Simulation summary

Formula & Space group & Method & Remark & Result & lab value \\
\hline
SrNiPdO$_4$ (strontium nickel palladium oxide) & Imma, #74 & r2SCAN+U and HSE06 & - & electronic permittivity 5.14; ionic permittivity 5.46; refractive index 2.27; birefringence 0.465; reflectance below the gap 0.150; electronic polarisability 12.6 Å³ per formula unit & - \\
A-type promethia & - & r²SCAN & - & electronic permittivity 4.36; ionic permittivity 15.7; refractive index 2.09; birefringence 0.037; reflectance below the gap 0.124; electronic polarisability 9.49 Å³ per formula unit & - \\
half-Heusler PtSbTm & - & HSE06 & - & electronic permittivity 16.0; refractive index 4.00; birefringence 0.000; reflectance below the gap 0.360; electronic polarisability 13.7 Å³ per formula unit & - \\
CsCoF$_3$ (cesium cobalt fluoride) & C2/m, #12 & HSE06 & - & electronic permittivity 2.39; refractive index 1.55; birefringence 0.017; reflectance below the gap 0.046; electronic polarisability 6.29 Å³ per formula unit & - \\
Cd$_4$S$_3$Se & R3m, #160 & r2SCAN and r2SCAN+rVV10 & - & electronic permittivity 5.76; ionic permittivity 3.43; refractive index 2.40; birefringence 0.008; reflectance below the gap 0.169; electronic polarisability 30.3 Å³ per formula unit & CdSe0.25S0.75 (alloy, P63mc): refractive index 2.32 (film, transmission) \\
AgCaSeTe$_2$Y & Cmcm, #63 & r2SCAN and r2SCAN+rVV10 & - & electronic permittivity 8.43; ionic permittivity 10.7; refractive index 2.90; birefringence 0.096; reflectance below the gap 0.238; electronic polarisability 27.8 Å³ per formula unit & - \\
NbVO5 & P4/nmm & HSE06 & - & electronic permittivity 4.61; refractive index 2.15; birefringence 0.257; reflectance below the gap 0.133; electronic polarisability 12.2 Å³ per formula unit & - \\
TlCuHfSe$_3$ (thallium copper hafnium selenide) & Cmcm, #63 & HSE06 & - & electronic permittivity 9.38; refractive index 3.06; birefringence 0.372; reflectance below the gap 0.258; electronic polarisability 25.2 Å³ per formula unit & - \\
β′-molybdic anhydride & - & HSE06 & - & electronic permittivity 5.03; refractive index 2.24; birefringence 0.416; reflectance below the gap 0.147; electronic polarisability 7.34 Å³ per formula unit & MoO3 (Pnma): electronic permittivity 5.7, refractive index 2.3 \\
AsBaKO$_4$ & Pnma, #62 & HSE06 & - & electronic permittivity 2.80; refractive index 1.67; birefringence 0.009; reflectance below the gap 0.064; electronic polarisability 10.6 Å³ per formula unit & - \\
cubic trilithium bismuthide & - & HSE06 & - & electronic permittivity 11.0; refractive index 3.32; birefringence 0.000; reflectance below the gap 0.288; electronic polarisability 13.8 Å³ per formula unit & - \\
rutile titanium(IV) oxide & P4$_2$/mnm, #136 & r²SCAN & - & electronic permittivity 7.00; refractive index 2.64; birefringence 0.230; reflectance below the gap 0.204; electronic polarisability 4.97 Å³ per formula unit; highest polar longitudinal frequency 793 cm-1 & electronic permittivity 7.33 (rutile, low temperature), refractive index 2.616 (rutile, at 589 nm, lower of two principal indices), size of the birefringence 0.275 (rutile, at 589 nm) \\
ditantalum pentoxide (Ta$_2$O$_5$) & C2, #5 & r²SCAN & has imaginary modes & electronic permittivity 5.49; refractive index 2.34; birefringence 0.340; reflectance below the gap 0.161; electronic polarisability 11.2 Å³ per formula unit; highest polar longitudinal frequency 831 cm-1 & Ta2O5 (phase not stated): electronic permittivity 4.84 (refractive index squared), refractive index 2.28 (at 400 nm) \\
CsP$_7$ (cesium phosphide) & Pbcm, #57 & HSE06 & - & electronic permittivity 5.52; refractive index 2.35; birefringence 0.451; reflectance below the gap 0.162; electronic polarisability 30.0 Å³ per formula unit & - \\
sulvanite-type copper niobium sulfide & - & HSE06 & - & electronic permittivity 5.49; refractive index 2.34; birefringence 0.000; reflectance below the gap 0.161; electronic polarisability 23.6 Å³ per formula unit & - \\
La3GaO6 & Cmc21 & HSE06 & - & electronic permittivity 3.78; refractive index 1.94; birefringence 0.022; reflectance below the gap 0.103; electronic polarisability 18.1 Å³ per formula unit & - \\
Ta-Fe-Ru-Ga compound TaFeRuGa & F$\bar{4}$3m, #216 & HSE06 & - & electronic permittivity 20.6; refractive index 4.54; birefringence 0.000; reflectance below the gap 0.408; electronic polarisability 11.3 Å³ per formula unit & - \\
CaO$_4$Sr & C2/m, #12 & HSE06 & - & electronic permittivity 2.95; refractive index 1.72; birefringence 0.148; reflectance below the gap 0.070; electronic polarisability 7.73 Å³ per formula unit & - \\
GeN$_2$OSi & P2$_1$, #4 & HSE06 & - & electronic permittivity 3.38; refractive index 1.84; birefringence 0.105; reflectance below the gap 0.087; electronic polarisability 6.76 Å³ per formula unit & - \\
Sr3ScIrO6 & R-3c & HSE06 & - & electronic permittivity 4.19; refractive index 2.05; birefringence 0.208; reflectance below the gap 0.118; electronic polarisability 18.5 Å³ per formula unit & - \\
HfLa$_2$N$_2$Se$_2$ & I4/mmm, #139 & r²SCAN & - & electronic permittivity 8.64; refractive index 2.94; birefringence 0.047; reflectance below the gap 0.242; electronic polarisability 24.2 Å³ per formula unit; highest polar longitudinal frequency 625 cm-1 & - \\
Ag$_7$Zr$_6$F$_{31}$ (silver zirconium fluoride) & R$\bar{3}$, #148 & r²SCAN & has imaginary modes & electronic permittivity 2.93; refractive index 1.71; birefringence 0.011; reflectance below the gap 0.069; electronic polarisability 51.2 Å³ per formula unit; highest polar longitudinal frequency 597 cm-1 & - \\
Bi$_2$SnO$_5$ (bismuth tin oxide) & Pnma, #62 & HSE06 & - & electronic permittivity 5.05; refractive index 2.25; birefringence 0.235; reflectance below the gap 0.148; electronic polarisability 16.8 Å³ per formula unit & - \\
Ca2FeTeO6 & P-1 & r2SCAN+U and HSE06 & - & electronic permittivity 3.76; ionic permittivity 12.0; refractive index 1.94; birefringence 0.018; reflectance below the gap 0.102; electronic polarisability 13.8 Å³ per formula unit & - \\
BaF$_2$Fe$_2$O$_7$P$_2$ & Pmmn, #59 & HSE06 & - & electronic permittivity 2.66; refractive index 1.63; birefringence 0.023; reflectance below the gap 0.058; electronic polarisability 16.0 Å³ per formula unit & - \\
Sr2Bi2O2Se3 & C2/m & HSE06 & - & electronic permittivity 8.24; refractive index 2.87; birefringence 1.091; reflectance below the gap 0.234; electronic polarisability 37.7 Å³ per formula unit & - \\
Ba$_2$Cu$_2$AlF$_{12}$ (barium copper aluminum fluoride) & P$\bar{1}$, #2 & HSE06 & - & electronic permittivity 4.07; refractive index 2.02; birefringence 1.093; reflectance below the gap 0.114; electronic polarisability 26.5 Å³ per formula unit & - \\
beta-B$_3$Ba$_3$O$_9$Y & - & HSE06 & - & electronic permittivity 3.05; refractive index 1.75; birefringence 0.018; reflectance below the gap 0.074; electronic polarisability 22.3 Å³ per formula unit & - \\
CaY$_2$F$_8$ (calcium yttrium fluoride) & Fmm2, #42 & HSE06 & - & electronic permittivity 2.15; refractive index 1.47; birefringence 0.029; reflectance below the gap 0.036; electronic polarisability 10.6 Å³ per formula unit & - \\
Ba$_4$Lu$_6$O$_{13}$ (barium lutetium oxide) & Iba2, #45 & r²SCAN & - & electronic permittivity 3.89; ionic permittivity 13.2; refractive index 1.97; birefringence 0.027; reflectance below the gap 0.107; electronic polarisability 44.7 Å³ per formula unit & - \\
Zn$_2$Fe$_3$VO$_8$ (zinc iron vanadium oxide) & C2/m, #12 & r2SCAN+U and HSE06 & - & electronic permittivity 4.82; ionic permittivity 10.1; refractive index 2.20; birefringence 0.051; reflectance below the gap 0.140; electronic polarisability 20.1 Å³ per formula unit & - \\
erbium trichloride (ErCl$_3$) & C2/m, #12 & HSE06 & - & electronic permittivity 2.79; refractive index 1.67; birefringence 0.075; reflectance below the gap 0.063; electronic polarisability 10.3 Å³ per formula unit & - \\